Calculated properties

Formula; Space group; Case; Theory; Remark; Result; expt.
Ta₃W₂Mo; Cmmm; Mo_Ta⁰ (next to 2 Mo and 6 W), 36 atoms per supercell, pure elements as reference; r²SCAN; -; formation energy 0.01 eV; -
V₅WRu₄(110) surface; P4/mmm; 8.5 Å slab; r²SCAN+SOC; -; work function 4.77 eV; -
ordered In₀.₆Al₀.₃Ga₀.₁P₀.₂As₀.₈; C2; -; r²SCAN; -; "m_h* (harmonic average over directions) 0.153 m₀; mixing enthalpy with respect to Imm2 In₃Al₂PAs₄ and Imm2 In₃Ga₂PAs₄ -1.152 meV atom⁻¹"; -
YMnAu4; P4/mmm; -; PBEsol; -; "density of states within about 0.2 eV of the Fermi energy 0.344 states/eV per atom; degree of spin polarisation around E_F -6.11 %; G_VRH 37.34 GPa; modulus of elasticity (Hill average) 102.0 GPa; c11 145.1 GPa; c12 117.6 GPa"; -
Au₂Ag₃(010) surface; Fdd2; 10.5 Å slab; PBEsol; doubtful: a label or description may not fit the structure that was computed; work function 4.44 eV; -
Co; Fm-3m; -; r²SCAN+rVV10; -; "density of states within about 0.4 eV of the Fermi energy 0.739 states/eV per atom; degree of spin polarisation around E_F -65.69 %; highest spin magnetic moment among all atomic sites 1.907 μ_B"; Co (cubic close-packed (fcc), nanocrystalline, Fm-3m): ordered moment = 1.8 μB (film, 21.6 nm, for Co, 300 K, SQUID magnetometry)
La8P3Se5; R-3m; neutral Se vacancy (site 3 of 3), 32-atom cell, from the pure elements; r²SCAN+rVV10; doubtful: it includes the strain energy of another functional's geometry; formation energy 5.15 eV; -
ZnReF₆(11-20) surface; R-3; 7.8 Å slab; HSE06; -; E_vac − E_VBM 7.43 eV; -
Cs₄AuBr₃; Cmmm; Se_Br (site 1 of 2), site fraction 1/12; LC-ωPBE; doubtful: the run may have ended in a false, metastable or unconverged electronic or spin state; "calculated largest gap near E_F 4.476 eV; calculated E_LUMO − E_HOMO 0.000 eV; highest spin magnetic moment among all atomic sites 0.895 μ_B"; -
LaAs₂(001) surface; P2₁/c; 15.2 Å slab; r²SCAN; -; E_surf 1.00 J m-2; -
Ag4CuAl3; P2/m; (110) surface, 7.4 Å film; PBEsol; -; density of states within about 0.2 eV of the Fermi energy 0.305 states/eV per atom; -
Ti5Pd; Cmmm; (100) surface, 8.7 Å film; SG4; -; work function 4.14 eV; -
YbAl2Si2; P-3m1; (11-20) surface, 16.5 Å film; PBEsol; -; E_surf 1.20 J m-2; -
perovskite YTiO3; Pnma; -; r²SCAN; -; "cell length a 5.708 Å; cell parameter along the b axis 7.597 Å; c 5.306 Å"; a = 5.692, b = 7.623, c = 5.343 Å (290 K, X-ray diffraction, on the paper's own axes)
FrCdP; P4/nmm; -; PBEsol; without LO-TO splitting; highest phonon wavenumber at q = 0 (without LO–TO splitting) 246 cm-1; -
Y₃RuIn₃Ge₂; P-62m; -; MS0; doubtful: it includes the strain energy of another functional's geometry; E_form -0.71 eV/atom; -
NiMoO4; Cmcm; -; optB88-vdW; -; calculated energy band gap 0.86 eV; NiMoO4 (C2/m): optical gap = 2.81 eV (powder, UV-Vis diffuse reflectance)
LaCu2Zn4; I4/mmm; (101) surface, 12.1 Å film; MS-B86bl; -; density of states within about 0.2 eV of the Fermi energy 0.488 states/eV per atom; -
Hf2CSn; R3m; (11-20) surface, 6.6 Å film; HSE06; -; calculated energy band gap 0.00 eV; -
Sc₃Pd₄Ag; R-3m; Cu_Pd (next to 3 Ag, 6 Pd and 5 Sc), site fraction 1/16; HSE06; -; density of states within about 0.4 eV of the Fermi energy 0.463 states/eV per atom; -
MoNiB2; Pnma; -; LDA; doubtful: it includes the strain energy of another functional's geometry; E_form -0.45 eV/atom; -
InGa₂BAs₄; R3m; Hg_In, site fraction 1/4; r²SCAN+SOC; doubtful: it includes the strain energy of another functional's geometry; substitution energy E_sub 0.79 eV; -
W2MoS6; Cm; sheet, 1 layer; r²SCAN+D3(BJ); -; cleavage energy E_cl 0.45 J m-2; -
YMnC₂; P6₃/mmc; -; PBEsol; -; "density of states within about 0.2 eV of the Fermi energy 0.529 states/eV per atom; degree of spin polarisation around E_F 8.67 %; G_VRH 117.2 GPa; modulus of elasticity (Hill average) 283.7 GPa; c11 270.6 GPa; c12 67.49 GPa"; -